DFT results

Compound, Symmetry, Case, Method, Remark, Result, measured
Fe7InN2, Fm-3m, -, HSE06, -, energy of formation 0.05 eV/atom, -
Cs3Au2I, P4/mmm, "neutral iodine-site vacancy (V(I)), calculated in a cell of 24 atoms", MS-B86bl, doubtful, net spin moment of the cell 0.330 μB; largest spin moment on one atom 0.002 μB, -
Ru5Co3Ge2Si6, P4mm, -, r2SCAN, doubtful, energy of formation -0.40 eV/atom, -
plumbous iodide, P3m1, "sheet, 1L nanosheet", HSE06, -, calculated band gap 3.30 eV, "PbI2 (R-3m): band gap 2.8 eV (film, 2 layers, scanning tunnelling spectroscopy)"
Ca3RhSn3, C2/m, -, PBEsol, -, density of states within about 0.4 eV of the Fermi level 0.463 states/eV per atom; shear modulus (Hill average) 25.49 GPa; Young's modulus (Hill average) 65.94 GPa; Poisson's ratio (Hill average) 0.294; longitudinal speed of sound in a polycrystal 4.064 km/s; transverse speed of sound in a polycrystal 2.197 km/s, -
FeCo6Al5, C2/m, -, PBEsol, -, density of states within about 0.4 eV of the Fermi level 0.503 states/eV per atom; spin polarisation near the Fermi level 14.75 %; largest spin moment on one atom 2.746 μB, -
SrLaSi4, I-4m2, "(100) surface, 6.6 Å film", r2SCAN+SOC, doubtful: it includes the strain energy of another functional's geometry, surface energy 1.01 J/m2, -
VIr2Zn, P4/mmm, "substitutional copper on the zinc site (Cu(Zn)), 1 of 8 replaced", PBEsol, -, density of states within about 0.4 eV of the Fermi level 0.766 states/eV per atom, -
AuInSb, P3m1, -, PET-OMAD-S (machine-learned potential), -, bulk modulus 59 GPa, -
Mg4Ag3In, P4/mmm, "Tl substituting for In, 1 in 4", r2SCAN, -, density of states within about 0.4 eV of the Fermi level 0.256 states/eV per atom, -
Bi2SSe2(001) surface, Pnma, d_slab = 17.3 Å, MS0, -, electron affinity 4.17 eV, -
YPt2In, -, "(010) film, around 9 Å in thickness, indices relative to the ordered structure's axes, outermost In exchanged for Al", r2SCAN, -, work function 3.75 eV, -